First-principles data

r2SCAN+rVV10 gives In2AlP3 [Imm2] a formation enthalpy of -0.47 eV/atom. r2SCAN gives G-phase Co₁₆Si₇Ta₆ a formation enthalpy of -0.48 eV/atom. r2SCAN gives AlCo₆Si [P4/mmm, No. 123] a formation enthalpy of -0.24 eV/atom. r2SCAN predicts that tetragonal AlPt₃ [P4/mbm, No. 127] has a formation enthalpy of -0.74 eV/atom. When AlPt3 (P4/mbm) is measured, the formation enthalpy is -280 kJ/mol (quoted from the de Boer 1988 and Pretorius 1991 compilations). r2SCAN predicts that tetragonal moly disilicide has a formation enthalpy of -0.47 eV/atom. Experiment gives it a formation enthalpy of -131.9 kJ/mol (tetragonal). r2SCAN predicts that S₅Sc₇Si [Cmcm, No. 63] has a formation enthalpy of -1.78 eV/atom. r2SCAN predicts that CoLa₄Sn [F4̄3m, No. 216] has a formation enthalpy of -0.28 eV/atom. r2SCAN gives LaGa2Al2 [I4/mmm] a formation enthalpy of -0.55 eV/atom. r2SCAN predicts that DyAlCO [P63mc] has a formation enthalpy of -1.86 eV/atom. r2SCAN+rVV10 predicts that Sr3Al2As4 [C2/c] has a formation enthalpy of -1.17 eV/atom. r2SCAN predicts that C₂GaV₃ [P6₃/mmc, No. 194] has a formation enthalpy of -0.60 eV/atom. r2SCAN gives monoclinic scandium oxide fluoride a formation enthalpy of -4.08 eV/atom. r2SCAN+rVV10 gives orthorhombic calcium difluoride a formation enthalpy of -4.26 eV/atom. When CaF2 (Fm-3m) is measured, the formation enthalpy is -1228 kJ/mol, or -4.242 eV/atom (quoted from a thermochemical compilation). r2SCAN predicts that CLa₃S₂ [Fddd, No. 70] has a formation enthalpy of -1.73 eV/atom. r2SCAN predicts that EuRuSi₂ [P2₁/m, No. 11] has a formation enthalpy of -0.76 eV/atom. r2SCAN predicts that N₈Zr₇ [P1̄, No. 2] has a formation enthalpy of -1.89 eV/atom. r2SCAN gives multilayer C₂Ti₃ MXene a formation enthalpy of -0.82 eV/atom. r2SCAN predicts that Al₅CuW₂ [P4/mmm, No. 123] has a formation enthalpy of -0.17 eV/atom. r2SCAN predicts that Ge₅La₈Pt [I4̄, No. 82] has a formation enthalpy of -0.97 eV/atom. r2SCAN predicts that AgAlO2 [P63/mmc] has a formation enthalpy of -2.18 eV/atom. r2SCAN gives La₂MgNi₁₆ [R3m, No. 160] a formation enthalpy of -0.14 eV/atom. r2SCAN predicts that N₃Ti₄Zn [P6₃/mmc, No. 194] has a formation enthalpy of -1.55 eV/atom. r2SCAN predicts that CuS₂Sc [P3m1, No. 156] has a formation enthalpy of -1.49 eV/atom. r2SCAN gives AgCuInGaTe4 [I-4] a formation enthalpy of -0.35 eV/atom.